DFT results

At the r²SCAN+rVV10 level, BeSiSb2 [I-42d] shows a modulus of rigidity of 45 GPa and a modulus of elasticity of 109 GPa.
According to r²SCAN+rVV10 with HSE06 band edges, 1L PbI2 supported on Ag(111) (remark: this method failed a lab check: a barrier's change between two contacts, against spectra) has a φ_Bp of 2.83 eV.
According to r2SCAN, cubic SrMnO3 has a maximum local magnetic moment of 2.39 μB, a magnetization of 0.00 T and an energy by which FM order is favored over the best competing order of -107 meV per magnetic atom. Measurements on it find an ordered moment of 2.6 μB (for Mn, 77 K, neutron diffraction).
At the r2SCAN level, the ZnTe(110)–Ta interface shows an interfacial energy of 0.991 J/m^2.
At the r²SCAN+rVV10 level, Cu(111)/In2O3(01−12) (corundum structure) shows an interfacial separation of 1.83 angstrom.
According to r²SCAN+rVV10 with HSE06 band edges, rhombohedral KLaO2(10-14) with a tetragonal InGaSb2(100) [zincblende (110)] overlayer has a valence-band edge of InGaSb2 above that of KLaO2 of 2.03 eV and a conduction-band edge of InGaSb2 above that of KLaO2 of -2.99 eV.
According to r²SCAN+rVV10 with HSE06 band edges, bcc Cr(100)/cubic ZnSe(100), coincidence cell 2 (remark: this method failed a lab check: a barrier's change between two metals on one substrate) has a φ_Bn of 1.37 eV and a φ_Bp of 0.971 eV. Measurements on Cr on ZnSe find a Schottky barrier for electrons of 1.26 eV (Cr/Au contact, vapour-phase-grown ZnSe).
At the r²SCAN+rVV10 with HSE06 band edges level, pyrite-type CuS2(100)/tetragonal BaHfN2(001) (remark: this method failed a lab check: a barrier's change between two metals on one substrate) shows a φ_Bn of 1.80 eV and a φ_Bp of 0.340 eV.
According to r²SCAN+rVV10, cubic NiAl(111) on top of orthorhombic Si2N2O(110), coincidence cell 2 (remark: this method failed a lab check: work of separation) has a W_sep of 2.42 J/m^2.
At the r²SCAN+rVV10 level, monolayer ZrS3 on VN(100) shows an unrelaxed W_sep of 0.724 J/m^2, an interfacial spacing of 2.83 angstrom, a WF of the contact of 3.80 eV and a vacuum level (VL) shift due to the added sheet of 0.881 eV.
According to r²SCAN+rVV10 with HSE06 band edges, P63/mmc NiAs(10-10) on C2/c LiTa3O8(110) (remark: this method failed a lab check: a barrier's change between two metals on one substrate) has a φ_Bn of 0.237 eV and a φ_Bp of 4.67 eV.
According to r2SCAN, Ca2Ga2Se2S3(111) [Pbca] has a surface energy per unit area of 0.44 J/m^2.
According to r²SCAN+rVV10, orthorhombic Y3Ge4(001) on top of trigonal Si3N4(10-10) has a shortest nearest-neighbour distance across the interface of 2.15 angstrom and an interface dipole Δ of -0.925 eV.
According to r²SCAN+rVV10 with HSE06 band edges, tetragonal CoPt(100)/monoclinic Sc2Si2O7(110) (remark: this method failed a lab check: a barrier's change between two metals on one substrate) has a φ_Bn of 1.76 eV and a φ_Bp of 4.63 eV.
According to HSE06, CdGa2O4 [Pnma] has a theoretical lowest direct bandgap of 3.26 eV and a theoretical band gap with SOC of 3.16 eV. Experiment gives CdGa2O4 (Fd-3m) a band gap of 3.5 eV (powder, diffuse reflectance).
According to r2SCAN, Pt2HfSi [Cmcm] has a K_0 of 223 GPa.
According to r²SCAN+rVV10 with HSE06 band edges, hexagonal WS2(0001) with a cubic CsPbBr3(110) overlayer has a valence-band edge of CsPbBr3 above that of WS2 of 0.341 eV and a conduction-band edge of CsPbBr3 above that of WS2 of -0.141 eV.
According to r²SCAN+rVV10, Fe(110)/CaO(001) (rock salt type) (remark: this method failed a lab check: a work of adhesion's change between two substrates) has a W_sep of 1.00 J/m^2, a work of adhesion W_ad (at most 2γ_metal) of 0.997 J/m^2 and an angle of contact of 130 degrees. In the lab, Fe on CaO shows a work of adhesion of 0.806 J/m² (liquid metal, in Ar, sessile drop contact angle).
At the r²SCAN+rVV10 level, C40 NbGe2(10-10) on top of 1:2 ordered perovskite Ba3MgNb2O9(11-20) shows a shortest nearest-neighbour distance across the interface of 1.93 angstrom and an interface dipole Δ of 0.754 eV.
According to r²SCAN+rVV10 with HSE06 band edges, cubic antiperovskite Ca3PN(100) with a cubic CaO(100) overlayer has a valence-band edge of CaO above that of Ca3PN of -2.86 eV and a conduction-band edge of CaO above that of Ca3PN of 0.835 eV.
At the r²SCAN+rVV10 with HSE06 band edges level, cubic VN(100)/monoclinic As2Se3(010) (remark: this method failed a lab check: a barrier's change between two metals on one substrate) shows a φ_Bn of 0.629 eV and a φ_Bp of 1.34 eV.
At the r²SCAN+rVV10 with HSE06 band edges level, hexagonal Re(0001)/monoclinic As2Se3(010) (remark: this method failed a lab check: a barrier's change between two metals on one substrate) shows a φ_Bn of 1.00 eV and a φ_Bp of 0.963 eV.
According to r2SCAN, Ag on CdS(0001) has an interfacial energy of 0.657 J/m^2.
At the r²SCAN+rVV10 with HSE06 band edges level, a bilayer with In2Se3-tet on top of HfNBr (remark: this method failed a lab check: barrier for holes) shows a valence-band edge of HfNBr above that of In2Se3-tet of -1.51 eV.
According to r²SCAN with HSE06 band edges, Yb3Si5 on CdSe(10-10) (remark: this method failed a lab check: a barrier's change between two contacts on one III–V crystal; this method failed a lab check: a barrier's change between two nitrides or other such compounds on Si or Ge) has a φ_Bn of -0.672 eV and a φ_Bp of 2.09 eV.
According to r²SCAN+rVV10 with HSE06 band edges, cubic LaN(100) with a cubic MgS(100) overlayer, coincidence cell 2 has a valence-band edge of MgS above that of LaN of -1.50 eV and a conduction-band edge of MgS above that of LaN of 1.69 eV.
At the r²SCAN+rVV10 with HSE06 band edges level, P-AuBr(001) with an orthorhombic PtGeSe(100) overlayer, coincidence cell 2 shows a valence-band edge of PtGeSe above that of AuBr of 0.305 eV and a conduction-band edge of PtGeSe above that of AuBr of -1.30 eV.
According to r²SCAN+rVV10, Pnma BaI2(101) on F-43m InP(110) has a W_sep of 0.413 J/m^2, a shortest nearest-neighbour distance across the interface of 2.97 angstrom and an interface dipole Δ of -0.559 eV.
According to r²SCAN+rVV10 with HSE06 band edges, rhombohedral Al2O3(0001) with a rhombohedral InSe(0001) overlayer has a valence-band edge of InSe above that of Al2O3 of 1.60 eV and a conduction-band edge of InSe above that of Al2O3 of -5.47 eV.
At the r²SCAN+rVV10 with HSE06 band edges level, rock-salt MgO(100) with an orthorhombic CaBr2(010) overlayer shows a valence-band edge of CaBr2 above that of MgO of -1.76 eV and a conduction-band edge of CaBr2 above that of MgO of -2.57 eV.
At the HSE06 with r²SCAN's spin-orbit shift level, a bilayer with HfSSe on top of PtSeTe (remark: unreliable, as it has next to no gap) shows a theoretical E_g(PtSeTe) of 1.13 eV and a theoretical E_g(HfSSe) of 1.41 eV.
According to r²SCAN+rVV10, fcc Au(111) on top of tetragonal Y2BiO2(103) has a W_sep of 1.45 J/m^2, a shortest nearest-neighbour distance across the interface of 2.53 angstrom and a Φ(Au) − Φ(Y2BiO2) of 1.51 eV.